Simulation summary

In experiments on AlN (P63mc), the C44 is 120 GPa (wurtzite, 300 K), the Poisson's ratio is 0.25 (ceramic, 298 K), the Vickers hardness is 12 GPa (wurtzite, ceramic, 298 K), the longitudinal speed of sound is 10500 m/s (ceramic), the transverse speed of sound is 6360 m/s and the Debye temperature is 950 K (hexagonal, from elastic constants, from polycrystalline elastic constants).
Task: estimate the SevenNet-0+D3(BJ) (machine-learned potential) result for wurtzite AlN in P63mc.
Answer: elastic constant C44 99.14 GPa, Poisson's ratio (Hill average) 0.282, Vickers hardness (empirical estimate) 15.31 GPa, longitudinal speed of sound in a polycrystal 10.11 km/s, transverse speed of sound in a polycrystal 5.565 km/s and elastic Debye temperature 846.1 K

Q: What does MACE-MPA-0 (machine-learned potential) give for Al$_3$NPAs in P3m1, #156?
A: The elastic constant C44 is 33.79 GPa, the Poisson's ratio (Hill average) is 0.343, the Vickers hardness (empirical estimate) is 5.081 GPa, the longitudinal speed of sound in a polycrystal is 6.711 km/s, the transverse speed of sound in a polycrystal is 3.278 km/s and the elastic Debye temperature is 420.3 K.

Task: estimate the PET-OMat-S (machine-learned potential) result for RuRe in P3m1, #156.
Answer: elastic constant C44 164.1 GPa

Task: estimate the LDA result for SnPtMgLi in F-43m, #216.
Answer: elastic constant C44 78.70 GPa, Poisson's ratio (Hill average) 0.299, longitudinal speed of sound in a polycrystal 4.367 km/s, transverse speed of sound in a polycrystal 2.337 km/s and elastic Debye temperature 306.8 K

Task: estimate the SevenNet-l3i5 (machine-learned potential) result for InZrMgC in P-6m2, #187.
Answer: elastic constant C44 13.90 GPa, Poisson's ratio (Hill average) 0.304, longitudinal speed of sound in a polycrystal 4.284 km/s, transverse speed of sound in a polycrystal 2.275 km/s and elastic Debye temperature 285.0 K

Task: estimate the PBEsol result for luzonite-type InGa$_3$P$_4$ in P-43m, #215.
Answer: elastic constant C44 58.74 GPa, Poisson's ratio (Hill average) 0.257, Vickers hardness (empirical estimate) 6.911 GPa, longitudinal speed of sound in a polycrystal 5.668 km/s, transverse speed of sound in a polycrystal 3.242 km/s and elastic Debye temperature 386.6 K

Task: estimate the PET-OMat-S (machine-learned potential) result for SnCd$_6$Se$_7$ in I4/mmm, #139.
Answer: elastic constant C44 24.34 GPa

Q: What does PET-MAD-S 1.6 (machine-learned potential) give for In2NP in P-4m2?
A: The elastic constant C44 is 49.72 GPa, the Poisson's ratio (Hill average) is 0.318, the Vickers hardness (empirical estimate) is 5.831 GPa, the longitudinal speed of sound in a polycrystal is 5.046 km/s, the transverse speed of sound in a polycrystal is 2.608 km/s and the elastic Debye temperature is 319.8 K.

Q: What does PET-MAD-S 1.6+D3(BJ) (machine-learned potential) give for Zn$_3$BeS$_4$ in P3m1, #156?
A: The elastic constant C44 is 32.90 GPa.

Q: What does SevenNet-0 (machine-learned potential) give for ZrSiC$_2$ in P3m1, #156?
A: The elastic constant C44 is 42.66 GPa, the Poisson's ratio (Hill average) is 0.352, the longitudinal speed of sound in a polycrystal is 7.664 km/s, the transverse speed of sound in a polycrystal is 3.664 km/s and the elastic Debye temperature is 517.6 K.

Task: estimate the MACE-MPA-0 (machine-learned potential) result for SnGe$_5$N$_8$ in R-3m, #166.
Answer: elastic constant C44 117.5 GPa, Poisson's ratio (Hill average) 0.228, Vickers hardness (empirical estimate) 19.38 GPa, longitudinal speed of sound in a polycrystal 7.481 km/s, transverse speed of sound in a polycrystal 4.441 km/s and elastic Debye temperature 661.8 K

Q: What does PET-OMat-S (machine-learned potential) give for Ni$_3$Co$_3$Fe$_2$ in P-4m2, #115?
A: The elastic constant C44 is 138.1 GPa, the Poisson's ratio (Hill average) is 0.287, the longitudinal speed of sound in a polycrystal is 5.763 km/s, the transverse speed of sound in a polycrystal is 3.151 km/s and the elastic Debye temperature is 470.4 K.

Q: What does MACE-MPA-0 (machine-learned potential) give for Al$_3$InO$_6$ in R3, #146?
A: The elastic constant C44 is 98.90 GPa, the Poisson's ratio (Hill average) is 0.272, the longitudinal speed of sound in a polycrystal is 8.345 km/s, the transverse speed of sound in a polycrystal is 4.672 km/s and the elastic Debye temperature is 725.9 K.

Task: estimate the MACE-MPA-0 (machine-learned potential) result for NbGaSr$_3$O$_7$ in I4mm, #107.
Answer: elastic constant C44 52.98 GPa

Task: estimate the SevenNet-l3i5 (machine-learned potential) result for PbSi$_{11}$ in P3m1, #156.
Answer: elastic constant C44 26.08 GPa, Poisson's ratio (Hill average) 0.304, longitudinal speed of sound in a polycrystal 5.936 km/s, transverse speed of sound in a polycrystal 3.147 km/s and elastic Debye temperature 372.4 K

Q: What does PET-OMat-S (machine-learned potential) give for Al$_6$P$_2$As$_3$Sb in P3m1, #156?
A: The elastic constant C44 is 33.74 GPa, the Poisson's ratio (Hill average) is 0.289, the longitudinal speed of sound in a polycrystal is 5.472 km/s, the transverse speed of sound in a polycrystal is 2.980 km/s and the elastic Debye temperature is 372.8 K.

Task: estimate the rigid-ion Morse (force field) result for CaZnSn2O6 in R3.
Answer: elastic constant C44 48.69 GPa, Poisson's ratio (Hill average) 0.296, longitudinal speed of sound in a polycrystal 5.980 km/s, transverse speed of sound in a polycrystal 3.220 km/s and elastic Debye temperature 464.1 K

Q: What does r2SCAN give for Ca2Sb in I4/mmm (on the lattice of La2Sb)?
A: The elastic constant C44 is 23.65 GPa, the Poisson's ratio (Hill average) is 0.141, the longitudinal speed of sound in a polycrystal is 4.152 km/s, the transverse speed of sound in a polycrystal is 2.683 km/s and the elastic Debye temperature is 273.3 K.

In experiments on NbAs (I41md), the Debye temperature is 450 K (Weyl semimetal phase, single crystal, calorimetric, thermal relaxation calorimetry).
Q: What does MACE-MPA-0 (machine-learned potential) give for NbAs in I4$_1$md, #109?
A: The elastic constant C44 is 93.51 GPa, the Poisson's ratio (Hill average) is 0.270, the longitudinal speed of sound in a polycrystal is 6.179 km/s, the transverse speed of sound in a polycrystal is 3.470 km/s and the elastic Debye temperature is 443.2 K.

Task: estimate the optB88-vdW result for Cd$_2$AsI in R3m, #160 (remark: doubtful).
Answer: elastic constant C44 4.92 GPa and Poisson's ratio (Hill average) 0.364

Task: estimate the PET-OMat-S (machine-learned potential) result for MgPbSSe in R3m, #160.
Answer: elastic constant C44 7.19 GPa, Poisson's ratio (Hill average) 0.364, longitudinal speed of sound in a polycrystal 3.217 km/s, transverse speed of sound in a polycrystal 1.486 km/s and elastic Debye temperature 163.6 K

Q: What does PET-OMat-S+D3(BJ) (machine-learned potential) give for Sn$_4$ZrS$_{10}$ in P-3m1, #164?
A: The elastic constant C44 is 10.67 GPa and the Poisson's ratio (Hill average) is 0.244.

Task: estimate the PBE result for CrHf$_3$N$_4$ in Pm-3m, #221.
Answer: elastic constant C44 130.9 GPa, largest spin moment on one atom 2.773 μB, Poisson's ratio (Hill average) 0.239, longitudinal speed of sound in a polycrystal 6.259 km/s, transverse speed of sound in a polycrystal 3.665 km/s and elastic Debye temperature 539.3 K

Q: What does SevenNet-l3i5 (machine-learned potential) give for LiBiO3 in R-3?
A: The elastic constant C44 is 4.79 GPa and the Poisson's ratio (Hill average) is 0.379.